Simulation summary

compound  symmetry  case  theory  result  lab value
ScBiO4  Cmmm, No. 65  -  r²SCAN+rVV10  surface energy weighted by Wulff facet area fractions 1.04 J/m^2; relative area of the most exposed facet family in the Wulff construction 65 %; degree of flatness of the equilibrium particle shape 1.02; equilibrium crystal shape (ECS) elongation 1.42; sphericity (Wulff construction) 0.864; 5 nm particle formation energy -2.089 eV atom⁻¹  -
IrNi2V  I4/mmm, No. 139  -  DFT-r2SCAN  density ρ 12.46 g/cm3; energy above the lowest-energy combination of other phases 49 meV per atom; cohesive energy 5.56 eV atom⁻¹; total DOS at the Fermi energy 0.95 per eV per atom  -
AlC4N2H4Br3  C2/c, No. 15  -  r²SCAN+D4  volume per atom 15.3 Å³/atom  volume 15.39 Å³/atom (123 K, diffraction)
lead-tin yellow type I (SnPb2O4)  P42/mbc, No. 135  -  DFT-r2SCAN  volume per atom 17.6 Å³/atom  -
GaZr3O  Pnma, No. 62  -  r²SCAN+rVV10  surface energy weighted by Wulff facet area fractions 2.034 J/m^2; relative area of the most exposed facet family in the Wulff construction 17 %; degree of flatness of the equilibrium particle shape 1.01; equilibrium crystal shape (ECS) elongation 1.06; sphericity (Wulff construction) 0.97; 5 nm particle formation energy -1.228 eV atom⁻¹  -
epsilon-SnCu3  Pmmn, No. 59  interstitial fluorine atom  DFT-r2SCAN  binding energy Eb of one inserted F atom 1.48 eV; excess volume of the cell with one added F atom over the pristine cell 18.0 Å^3; difference in total cell magnetic moment (with minus without one interstitial F atom) 0.00 μ_B  -
Sn8Be16TcGe7As32  P-4, No. 81  -  DFT-r2SCAN  shear modulus μ 50 GPa; Young's modulus 122 GPa  -
rock-salt YN  -  -  r²SCAN+rVV10  density ρ 5.86 g/cm3; energy above the lowest-energy combination of other phases -345 meV per atom; cohesive energy 6.60 eV atom⁻¹  density 5.9 g/cm³ (cubic, theoretical density), cohesive energy 1197 kJ/mol, or 6.203 eV per atom (heats of formation)
chalcopyrite ZnSiP2  -  (110) slab, atoms: as cut  r²SCAN+rVV10  depth of the valence band maximum below the vacuum level in semilocal DFT 5.55 eV; electron affinity at the semilocal level 4.05 eV  -
Mg3SrSiN4  I41/a, No. 88  -  DFT-r2SCAN  ΔHf -1.18 eV atom⁻¹  -
TbIrGa3  Pm-3m  (110) surface  DFT-r2SCAN  specific surface energy 1.24 J/m^2  -
ReLi2Br6  C2/m, No. 12  -  r²SCAN+rVV10  exfoliation energy (E_exf) 12.6 meV/Å²; exfoliation energy without dispersion correction 2.43 meV/Å²  -
Sc2Hf3N4  P-3m1  -  DFT-r2SCAN  shear modulus μ 87 GPa; Young's modulus 226 GPa  -
AgRhTe4  P2/m  -  DFT-HSE06  calculated band-gap energy 0.00 eV  -
WSrN3  P21/c, No. 14  -  DFT-r2SCAN  bulk elastic modulus 80 GPa  -
MgAl2S4  P-3m1  -  r²SCAN+U, scaled to measurement  Mn²⁺ emission energy (r2SCAN+U) 1.59 eV  -